First-principles data

1. cadmoselite (cadmium selenide): DFT-PBE calculated smallest direct gap 0.673 eV; vs expt.: band gap = 1.74 eV (α, 298 K)
2. trigonal selenium, -1% axial strain in the [0001] direction: HSE06@PBE calculated smallest direct gap 1.194 eV; vs expt.: unstrained Se (P3221): smallest direct gap = 1.95 eV (at an unstated temperature)
3. GeIn3SbSe7 [P3m1], on the lattice of GeBi3SbSe7: rVV10 calculated smallest direct gap 0.445 eV
4. Ag1 Al1 As2 P2 [C2], at 0.5 GPa: HSE06@PBE calculated smallest direct gap 1.887 eV
5. Cd1 Cl4 Hg1, freestanding sheet: hybrid DFT (HSE06) calculated smallest direct gap 4.131 eV
6. Ge1 N4 Si2 [P2_1/m], (001) biaxial strain, ε = +3%: GLLB-SC calculated smallest direct gap 5.464 eV
7. Al1 B1 N2 [Pmmn]: HSE06@PBE calculated smallest direct gap 5.000 eV
8. Al2 In1 N4 Y1 [Pmm2]: PBEsol0 calculated smallest direct gap 3.132 eV